DFT results

At the SevenNet-0 (machine-learned potential) level, the (0001) Ba₃CrN₃ surface (space group P6₃/m) (5.4 Å thick) shows a surface formation energy of 0.21 J m⁻². At the HSE12 level, a (10-10) film of K2AlF6 (about 10 Å thick (on the ordered crystal's own axes), with Rb for the outermost K) shows a theoretical Eg of 0.00 eV. At the DFT (PBEsol) level, a (100) film of Sc2PdSi2 (about 13 Å thick (on the ordered crystal's own axes), with Zr for the outermost Sc) shows an electronic DOS in a window of about ±0.2 eV centered on the Fermi energy of 0.545 states/eV per atom. At the r2SCAN meta-GGA level, ZrNb₂Al₄ (space group I4/mmm) shows a theoretical Eg of 0.00 eV. According to N12-SX, an atomically thin sheet of SnAt₂ (space group P6₃mc) (1L) has a me* of 0.19 m0. According to WC, a thin (010)-oriented layer of ScHfAu₄ (film thickness ca. 9 Å, Miller indices {100} in the underlying tetragonal lattice, Pt substitution at the outermost Au positions) has a work function of 3.85 eV. At the DFT (PBEsol) level, Hf₂MnIn (space group P4/mmm) shows a formation enthalpy of -0.23 eV atom⁻¹. According to HSE06 hybrid DFT, Fr2Na3Br5 (space group C2/m) has a minimum distance between any two atoms of 2.890 Å. At the r2SCAN+rVV10 level, the (101̄0) TaCrN surface (space group P31m) (4.4 Å thick) shows a work function of 3.93 eV. According to SG4, the (001) CsHg₂GaSe₄ surface (space group I222) (9.1 Å thick) (remark: doubtful: it includes the strain energy of another functional's geometry) has a surface formation energy of 0.08 J m⁻². According to EV93, PdCo₂NiGe₂ (space group P3m1) has a net spin moment of 0.18 Bohr magnetons per atom. According to vdW-DF-cx, NbVMo₆ (space group P4/mmm) has an electronic DOS in a window of about ±0.4 eV centered on the Fermi energy of 0.561 states/eV per atom. According to PET-MAD-S 1.6 (machine-learned potential), Ta₄Os₃Ru (space group C2) has a mean atomic volume of 16.0 Å3/atom. At the optPBE-vdW level, the (101̄0) Mg₃RhPt₂ surface (space group P3̄m1) (7.6 Å thick) shows an electronic DOS in a window of about ±0.2 eV centered on the Fermi energy of 0.468 states/eV per atom. At the r2SCAN+D3(BJ) level, an atomically thin sheet of HgIrCl₆ (space group C2) (2L) shows a cleaving energy of 0.22 J m⁻². According to HSE06 hybrid DFT, WNbCr₂C₃ (space group Cm) (remark: doubtful) has a mean atomic volume of 10.8 Å3/atom. According to HSE06 hybrid DFT, a thin (001)-oriented layer of Y₂PtSi (slab thickness of about 7 Å, indexed in the ordered cell, Y atoms nearest the surface replaced with La) has a theoretical Eg of 0.00 eV. According to DFT (PBEsol), ordered InP₀.₆₂₅As₀.₂₅Sb₀.₁₂₅ (space group Amm2) has a G_VRH of 27.94 GPa, an aggregate Young's modulus Y (VRH) of 72.45 GPa, a Poisson's ratio from the Hill-averaged bulk and shear moduli of 0.296 and an empirical Vickers hardness estimate of 4.220 GPa. According to DFT (PBEsol), Mg₂La₂N₂SO (space group Pm) has a me* of 0.49 m0. According to r2SCAN+D3(BJ), O-site C (site 1 of 4) in Mg₂SiO₄ (space group Cmc2₁) (1-in-24 replacement) has a ΔE_sub of 8.63 eV. At the DFT (PBEsol) level, ordered LaSe₀.₈S₀.₂ (space group I4/mmm) shows an electronic DOS in a window of about ±0.2 eV centered on the Fermi energy of 0.580 states/eV per atom. At the r2SCAN meta-GGA level, the (112̄0) Mg₂Pd₃Sn₂ surface (space group R3m) (9.0 Å thick) shows an average nearest-neighbor distance ⟨dNN⟩ of 2.680 Å, an extent of the slab's atomic coordinates along the surface normal of 7.099 Å and a minimum distance between any two atoms of 2.598 Å. At the DFT (PBEsol) level, LiInSi₂O₆ (space group C2/c) shows a lattice parameter a of 9.815 Å, a b-axis length of 9.121 Å and a c-axis lattice parameter of 5.410 Å. In experiments on LiInSi2O6 (C2/c), a = 9.807, b = 9.055, c = 5.383 Å (powder, 295 K, X-ray diffraction, on the paper's own axes). At the DFT (PBEsol) level, Hg-site Ti in Cu₂HgSiS₄ (space group Pmn2₁) (1-in-4 replacement) shows a total spin magnetic moment of the cell of 1.926 Bohr magnetons and a max. atomic spin moment ms of 1.290 Bohr magnetons.